Simulation summary

In the lab, Cu2CdSnSe4 (I-42m) shows a volume of 24.26 Å³/atom (diffraction). Calculations on stannite Cu$_{2}$CdSnSe$_{4}$ (space group No. 121) with r²SCAN yield an average volume per atom of 25 Å^3/atom.